DFT results

(100)-oriented HgCdS2 surface in #29, 10.8-Å-thick slab; DFT (PBEsol); electron affinity 4.77 eV
MgGeN2 in P3m1, Al substituting for Ge, 1 in 9; DFT (PBE); substitution energy -1.51 eV
AlBSbAs in #6; LAK (remark: doubtful: it includes the strain energy of another functional's geometry); enthalpy of formation 0.13 eV per atom
CsHClF in Ima2, (010) surface, 3.4 Å film; DFT (PBEsol); surface energy γ 0.13 J m⁻²
(110)-oriented B2 AlNi surface in #221, 18.2-Å-thick slab; DFT-LDA; vacuum work function 4.86 eV; vs experimental value: work function = 4.81 eV (CsCl structure (B2), (110) face, photoemission low-energy cutoff)
Ni2GeSi in P21/m, (001) surface, 11.3 Å film; DFT-LDA; vacuum work function 4.56 eV
filled skutterudite Fe4LaSb12; PW91; largest atomic spin magnetic moment 0.231 μB
Hg2Cd4SSe5 in #156, Te(Se) (site 5 of 5), substituted fraction x = 1/15; r2SCAN meta-GGA; cell parameter a 4.342 angstrom; length of lattice vector c 21.25 angstrom; ⟨d⟩ from the doped site to its 4 NNs 2.799 angstrom; change in cell volume per atom 1.074 %
(100)-oriented Mo2WTa2 surface in #12, 19.4-Å-thick slab; DFT (PBEsol); surface energy γ 3.22 J m⁻²
(10-10)-oriented Zr2CN surface in #164, 11.2-Å-thick slab; PET-MAD-S 1.6 (machine-learned potential); surface energy γ 2.56 J m⁻²
(11-20)-oriented HfSiC2 surface in #160, 9.9-Å-thick slab; DFT (PBE); E_vac − E_VBM 3.71 eV
HfSiO in P4/nmm, (100) surface, 4.9 Å film; rev-vdW-DF2 (remark: doubtful: it includes the strain energy of another functional's geometry); surface energy γ 1.59 J m⁻²